First-principles data

MgGe2TeO6 (Fm-3m)
functional: PBE
average volume per atom: 12.1 Å^3/atom

tetragonal SrRuO3 (#140)
functional: MACE-MPA-0 (machine-learned potential)
average volume per atom: 12.5 Å^3/atom
expt.: SrRuO3 (Pnma): volume = 12.08 Å³/atom (diffraction)

fcc Co
functional: PBE
average volume per atom: 10.9 Å^3/atom
expt.: volume = 11.13 Å³/atom (291 K, diffraction)

Hf2Nb3N5 (I4/mmm)
functional: LDA
average volume per atom: 10.7 Å^3/atom

tetragonal IrRh (#123), -0.75% (001) biaxial strain
functional: PBE
average volume per atom: 14.1 Å^3/atom

tetragonal W2MoO9 (#123)
functional: CHGNet 0.3.0 (machine-learned potential)
average volume per atom: 14.4 Å^3/atom

LuGaO3 (P3m1), -3.6% biaxial strain in the (0001) plane
functional: RPBE+D3
average volume per atom: 12.7 Å^3/atom

orthorhombic CoVSe4 (#65), at 10 GPa
functional: BLYP
average volume per atom: 19.3 Å^3/atom

orthorhombic Au2AgInSn4 (#31), at 0.5 GPa
functional: CHGNet 0.3.0 (machine-learned potential)
average volume per atom: 24.8 Å^3/atom

trigonal CdGeN2 (#156)
functional: MACE-MPA-0 (machine-learned potential)
average volume per atom: 14.0 Å^3/atom

monoclinic SiO2 (#5), at 2.5 GPa
functional: PBE
average volume per atom: 16.6 Å^3/atom
expt.: SiO2 (P3221) at ambient pressure: volume = 13.03 Å³/atom (diffraction)

cubic double perovskite Pb2LuNbO6
functional: PBEsol
average volume per atom: 14.1 Å^3/atom

monoclinic Hf3ScTi4Si8 (#6), +0.8% (001) biaxial strain
functional: PET-OMat-S (machine-learned potential)
average volume per atom: 16.4 Å^3/atom

cubic GaSb (#221)
functional: PBEsol
average volume per atom: 22.1 Å^3/atom

fluorite HfO2, at 3 GPa
functional: PET-OMat-S (machine-learned potential)
average volume per atom: 10.7 Å^3/atom
expt.: HfO2 (Fm-3m) at ambient pressure: volume = 11.15 Å³/atom (diffraction)

monoclinic ordered ZnS0.5Se0.5 (#8)
functional: PBEsol
average volume per atom: 20.8 Å^3/atom